DFT results

| Crystal | Space group | Case | experiment | Functional | Mean atomic volume [Å³ per atom] |
|---|---|---|---|---|---|
| Co3NiSi8 | Cmmm, no. 65 | under an applied pressure of 4 GPa | - | PBE | 12.6 |
| AlB7N8 | Imm2, no. 44 | under an applied pressure of 6 GPa | - | LDA | 8.2 |
| AlSb | - | -0.8% uniaxial strain parallel to [110] | unstrained AlSb (F-43m): volume 28.86 Å³/atom (diffraction) | PBEsol | 29.1 |
| Heusler TaRu2Al | - | - | - | WC | 14.5 |